formula & symmetry & case & method & remark & result & expt. \\
\hline
K6IrCrF12 & R-3m & at 8 GPa & PBE & - & cell length a 6.043 Å; lattice parameter c 29.41 Å; density ρ 3.785 g/cm^3; mean distance to the closest neighbouring atom 2.187 Å; minimum distance from Cr to its nearest neighbors 1.885 Å; largest Cr–ligand distance in the first coordination shell 1.885 Å & - \\
Cu2GaBTe4 & I-4 & - & PET-OMAD-S (machine-learned potential) & - & softest optical mode frequency at q = 0 (negative if unstable) 57.15 cm^-1 & - \\
AlCl3 & C2/m & -0.75% biaxial strain in the (001) plane & PBE+D3(BJ) & - & static ε$_{r}$ 5.6 & - \\
InY$_{2}$N$_{3}$ & P-3m1, trigonal & at 5 GPa & PBE+D3(BJ)-ATM & - & static ε$_{r}$ 38.7 & - \\
CrRhCa$_{3}$O$_{6}$ & R-3c, rhombohedral & - & PBE+U & - & magnetic moment per atom 0.00 μB per atom & - \\
2H-AuAlO2 & P63/mmc & - & PBE & - & ΔH$_{f}$ -1.87 eV per atom & - \\
NbHf$_{4}$ & P-3m1, trigonal & at 0.5 GPa & LDA & - & atomic volume 20.2 A^3/atom & - \\
MgGeN2 & P3m1 & +6.75% shear strain between [1-100] and [0001] & GW (G₀W₀@PBE) & - & calculated minimum direct band gap 1.230 eV & MgGeN2 (Pna21): band gap = 4.28 eV (film, optical transmittance) \\
FeMnTe$_{2}$ & P-3m1, trigonal & under uniaxial strain of -1% in the [0001] direction & CHGNet 0.3.0 (machine-learned potential) & - & energy difference ΔE with respect to the unstrained lattice 0.294 meV per atom; uniaxial tensile stress (negative in compression) -0.446 GPa & - \\
Al$_{5}$V$_{2}$ & P4/mbm, tetragonal & (001) biaxial strain, ε$_{∥}$ = +1%, ε$_{⊥}$ = 0 & PET-MAD-S 1.6 (machine-learned potential) & - & energy difference ΔE with respect to the unstrained lattice 2.812 meV per atom; mean biaxial stress (tension positive) 2.853 GPa & - \\
Y$_{2}$Rb$_{2}$S$_{3}$O & Pm, monoclinic & - & PBE & doubtful & electron band mass 0.53 m_e & - \\
NbTiSr$_{2}$Se$_{6}$ & P4/mmm, tetragonal & - & SevenNet-0 (machine-learned potential) & - & softest optical mode frequency at q = 0 (negative if unstable) -90.03 cm^-1 & - \\
Ba2HgZnO4 & P4/mmm & +1% biaxial strain in the (001) plane & PBE & - & softest optical mode frequency at q = 0 (negative if unstable) 46.00 cm^-1 & - \\
zinc-blende CdSe & F-43m & +1.5% biaxial strain in the (111) plane & PBEsol & - & calculated band gap E$_{g}$ 0.37 eV & unstrained CdSe (zincblende, F-43m): band gap = 1.7 eV (300 K) \\
ferroelectric sodium nitrite & - & shear strain of +3% between the [001] and [100] directions & PET-MAD-S 1.6 (machine-learned potential) & - & softest optical mode frequency at q = 0 (negative if unstable) 126.6 cm^-1 & - \\
CrAlP$_{2}$S$_{6}$ & - & ultrathin sheet & LDA & - & workfunction 4.39 eV & - \\